{"compound": "Rh₃YB₂", "space_group": "P6/mmm, No. 191", "system": "spin polarization neglected", "method": "r²SCAN", "ΔE_f [eV/atom]": -0.77}
{"compound": "NbBiSe₂Br₅", "space_group": "F222, No. 22", "method": "r2SCAN+D4", "ΔE_f [eV/atom]": -0.81}
{"compound": "Sn₃Y₅Li", "space_group": "P6₃/mcm, No. 193", "method": "GGA-PBE", "magnetic moment per atom [μB per atom]": 0.00}
{"compound": "CsAsF₄", "space_group": "P2₁, No. 4", "method": "r²SCAN", "calculated energy band gap [eV]": 4.83}
{"compound": "As₂O₃", "space_group": "P2/c, No. 13", "method": "r2SCAN+D4", "cell volume per atom [Å³ per atom]": 14.1, "experiment": "As2O3 (P21/c): volume = 15.41 Å³/atom (diffraction)"}
{"compound": "La3SnN", "space_group": "Pm-3m", "method": "HSE", "cell volume per atom [Å³ per atom]": 26.6}
{"compound": "Lu2Co7", "space_group": "R-3m", "method": "r²SCAN", "cell volume per atom [Å³ per atom]": 13.8}
{"compound": "As₂Cl₃F₃", "space_group": "P1, No. 1", "method": "r²SCAN", "ΔE_f [eV/atom]": -1.52}
{"compound": "V₂LiI₆", "space_group": "Fdd2, No. 43", "method": "r2SCAN+rVV10", "largest local moment [μB]": 2.37, "magnetic polarization J [T]": 0.20, "Fermi-level spin polarization magnitude [%]": 100, "magnetic energy difference ΔE = E_other − E_FM (lowest-energy other order) [meV per magnetic atom]": 8.9}
{"compound": "Cs2SrPbSn3", "space_group": "P21/m", "system": "temperature: 300, doping: 20", "method": "r2SCAN's bands with HSE06's correction to the gap (with spin-orbit coupling)", "calculated band gap (+) or band overlap (−) with spin–orbit coupling [eV]": 1.20}
{"compound": "BaCsF₃", "space_group": "R3c, No. 161", "method": "r2SCAN0", "calculated direct band gap [eV]": 8.79, "D_calc [g/cm^3]": 4.40, "signed distance to the hull of all other phases (positive above) [meV atom⁻¹]": 62}
{"compound": "TiCrO₃", "space_group": "P1̄, No. 2", "method": "r2SCAN linear response, Monte Carlo", "antiferromagnetic ordering temperature T_N from linear-response exchange parameters [K]": 316, "experiment": "TiCrO3 (corundum, R-3c): Néel temperature = 135 K"}
{"compound": "half-Heusler AlLiSi", "method": "r²SCAN", "D_calc [g/cm^3]": 1.99, "signed distance to the hull of all other phases (positive above) [meV atom⁻¹]": -104}
{"compound": "GdHg3", "space_group": "P63/mmc", "method": "r²SCAN", "magnetic moment per atom [μB per atom]": 0.00}
{"compound": "Ca₂NI", "space_group": "R3̄m, No. 166", "method": "r²SCAN", "calculated energy band gap [eV]": 2.73}
{"compound": "γ-AlNaO₂", "method": "G0W0 from r2SCAN", "calculated E_g,dir − E_g (G0W0, no excitonic effects) [eV]": 0.00}
{"compound": "GdC₄", "space_group": "C2/m, No. 12", "method": "r²SCAN", "D(E_F) [per eV per atom]": 0.273}
{"compound": "In₃O₄F", "space_group": "C2/m, No. 12", "method": "r2SCAN+rVV10", "D_calc [g/cm^3]": 7.33, "signed distance to the hull of all other phases (positive above) [meV atom⁻¹]": 126, "atomisation energy per atom [eV/atom]": 4.48}
{"compound": "Nb₂LaRb₂O₇Cl", "space_group": "P4/mmm, No. 123", "method": "r2SCAN+rVV10", "ΔE_f [eV/atom]": -3.00}
{"compound": "FeNiN", "space_group": "P4/mmm, No. 123", "method": "r²SCAN", "magnetic moment per atom [μB per atom]": 0.96}
{"compound": "CaLiP₇", "space_group": "P2₁3, No. 198", "method": "HSE", "magnetic moment per atom [μB per atom]": 0.00}
{"compound": "La2Fe5Ge2", "space_group": "R-3m", "method": "r²SCAN", "cell volume per atom [Å³ per atom]": 17.2}
{"compound": "K₂SO₄", "space_group": "P3̄m1, No. 164", "method": "r²SCAN", "cell volume per atom [Å³ per atom]": 16.0, "experiment": "K2SO4 (Pnma): volume = 15.22 Å³/atom (100 K, diffraction)"}
{"compound": "lonsdaleite (C)", "space_group": "P6₃/mmc, No. 194", "method": "r2SCANh", "calculated direct band gap [eV]": 6.02, "D_calc [g/cm^3]": 3.55, "experiment": "C (diamond, Fd-3m): smallest direct gap = 7.02 eV (single crystal, 295 K, type IIb, optical); C (phase not stated): density = 3.52 g/cm³ (denser of two forms listed)"}